Calculated properties

Crystal	Symmetry	Case	Functional	Remark	Result	lab value
Al5InAs6	R3, #146	-	SCAN0	-	theoretical largest gap near EF 3.173 eV; theoretical energy gap between occupied and unoccupied states 3.173 eV	-
Bi5AuCa8	I-4, #82	-	DD-r2SCANH	-	theoretical largest gap near EF 1.050 eV; theoretical energy gap between occupied and unoccupied states 1.050 eV	-
AgRbSe3	C2/c, #15	Cl-for-Se substitution (Cl_Se) (4-fold site), 1 in 18	r²SCAN	-	theoretical largest gap near EF 0.879 eV; theoretical energy gap between occupied and unoccupied states 0.000 eV	-
PdRbCsS2	Imm2, #44	neutral Pd vacancy (V_Pd), 35-atom cell	GGA-PBEsol	-	theoretical largest gap near EF 0.702 eV; theoretical energy gap between occupied and unoccupied states 0.199 eV	-
Zn8SSe7	R3m, #160	neutral Zn self-interstitial (Zn_i), 48-atom cell	r²SCAN	-	theoretical largest gap near EF 1.216 eV; theoretical energy gap between occupied and unoccupied states 0.626 eV	-
Fe2MgP2O8	P1, #1	-	HSE06	doubtful	theoretical largest gap near EF 3.232 eV; theoretical energy gap between occupied and unoccupied states 3.232 eV	-
chalcopyrite CuBSe2	-	-	DD-RSH-CAM	-	theoretical largest gap near EF 2.636 eV; theoretical energy gap between occupied and unoccupied states 2.636 eV	-
thoreaulite (SnTa2O6)	-	Cr-for-Ta substitution (Cr_Ta), 1 in 8	HSE06	-	theoretical largest gap near EF 1.325 eV; theoretical energy gap between occupied and unoccupied states 0.293 eV; net spin magnetisation per cell 1 Bohr magnetons	-
lanthanum(III) selenide (La2Se3)	P21/m, #11	neutral La self-interstitial (La_i), 30-atom cell	r2SCAN+D3(BJ)	-	theoretical largest gap near EF 0.902 eV; theoretical energy gap between occupied and unoccupied states 0.000 eV	undoped La2Se3 (I-43d): band gap 2.3 eV
IrBa2O4	P4/mmm, #123	neutral Ba vacancy (V_Ba), 28-atom cell	HSE06	not the ground state	theoretical largest gap near EF 0.749 eV; theoretical energy gap between occupied and unoccupied states 0.000 eV; net spin magnetisation per cell 10 Bohr magnetons; highest spin magnetic moment among all atomic sites 1.135 Bohr magnetons	IrBa2O4 (I4/mmm): band gap 0.11 eV (film, 295 K, optical absorption edge)
zinc-blende ZnS	-	-	HSE06	-	theoretical largest gap near EF 3.427 eV; theoretical energy gap between occupied and unoccupied states 3.427 eV	band gap 3.8 eV (sphalerite, p-type)
FePSe	P21/c, #14	Pb-for-P substitution (Pb_P), 1 in 12	r2SCAN+rVV10	-	theoretical largest gap near EF 0.222 eV; theoretical energy gap between occupied and unoccupied states 0.000 eV	-